Computed values

## SiGe (Cmc2_1, #36)
PBE results
maximum phonon frequency at Γ (simulation cell): 399.1 cm-1

## MgGeO3 (P1, #1), neutral vacancy on the O sublattice (V_{O}) (site 3 of 6), 30-atom simulation cell, with respect to the elemental phases
PBE results
formation enthalpy: 3.34 eV

## hexagonal diamond Si(10-10) slab (P6_3/mmc, #194), film thickness: 10.0 Å, termination: H
HSEsol results
theoretical band gap Eg: 1.44 eV
expt.: bulk Si (4-layer polytype, P63/mmc): band gap 1.2 eV (optical transmission)

## Al4Te2SeS, two-dimensional crystal
PBEsol results
theoretical band gap Eg: 1.19 eV

## AlSc2B5N8 (Cm, #8)
r2SCAN results
theoretical band gap Eg: 2.38 eV

## LaB6(110) slab (Pm-3m, #221), film thickness 8.8 Å
r2SCAN results
electronic DOS in a window of about ±0.2 eV centered on the Fermi energy: 0.290 states/eV per atom

## Hf2Se3Te (P3m1, #156), Cl dopant on a Se site (Cl_{Se}) (site 1 of 3), site fraction 1/12
r2SCAN results
electronic DOS in a window of about ±0.4 eV centered on the Fermi energy: 0.389 states/eV per atom

## L12 MnNi3(111) slab (Pm-3m, #221), film thickness 4.0 Å
PW91 results
magnetization M: 1.41 μB per atom

## Li4SiGeO6 (Cm), (010) surface, 9.5 Å film
HSE06@PBE results
valence band maximum below the vacuum level: 7.34 eV

## Mg2STe (Cm, #8)
PBE results
volume per atom: 28.2 Å³/atom

## NbZrHfN3 (I4mm, #107)
PBEsol results
remark: doubtful
electronic DOS in a window of about ±0.4 eV centered on the Fermi energy: 0.325 states/eV per atom

## MnCr2O4 (Fd-3m)
r2SCAN results
maximum spin magnetic moment on a single atom: 4.396 μB

## BiK2SbTe4(010) slab (C2/m, #12), film thickness 11.2 Å
PBEsol results
valence band maximum below the vacuum level: 4.37 eV

## SnZr2GeO8 (Immm, #71)
rigid-ion Morse (force field) results
Hill shear modulus: 121.0 GPa
Hill-averaged Young's modulus: 312.8 GPa
maximum phonon frequency at Γ (simulation cell): 943.6 cm-1
VRH Poisson's ratio: 0.292
speed of sound (longitudinal, polycrystalline): 8.340 km/s
shear sound speed (polycrystalline): 4.521 km/s

## YScPt2Bi2 (P-4m2), Sb substituting for Bi (site 2 of 2), 1 in 8
r2SCAN results
a-axis lattice constant: 4.654 Å
c-axis lattice parameter: 6.584 Å
avg. dopant–NN distance (4 neighbors): 2.744 Å
per-atom volume change ΔV/V0: -0.737 %

## wurtzite AlP(10-10) slab (P6_3mc, #186), film thickness 16.7 Å
r2SCAN results
E_vac − E_CBM: 3.75 eV

## LaCo2Ge (R-3m), (11-20) surface, 6.1 Å film
vdW-DF results
electronic DOS in a window of about ±0.2 eV centered on the Fermi energy: 0.770 states/eV per atom

## Y2O3(010) slab (Pbcn, #60), film thickness 5.8 Å
rSCAN results
valence band maximum below the vacuum level: 5.68 eV

## Zn2CdTe2Se (P3m1, #156)
Stillinger-Weber (force field) results
B0: 55 GPa

## MoW2GeSi5(010) slab (Cm, #8), film thickness 9.1 Å
PBEsol results
surface formation energy: 2.40 J m⁻²

## C15 Mo2Zr, Hf dopant on a Zr site (Hf_{Zr}), site fraction 1/8
r2SCAN results
substitution energy E_sub: -0.10 eV

## Ga2InAl5P6As2 (P1, #1)
PBEsol results
volume per atom: 21.5 Å³/atom

## VSi2, (0001)-oriented film, about 8 Å thick, with tantalum in place of the outermost vanadium
PBEsol results
electronic DOS in a window of about ±0.2 eV centered on the Fermi energy: 0.728 states/eV per atom

## Ga2Te2ClI (P2/m, #10)
PET-MAD-S 1.6+D3(BJ) (machine-learned potential) results
Hill shear modulus: 8.28 GPa
Hill-averaged Young's modulus: 21.63 GPa
VRH Poisson's ratio: 0.306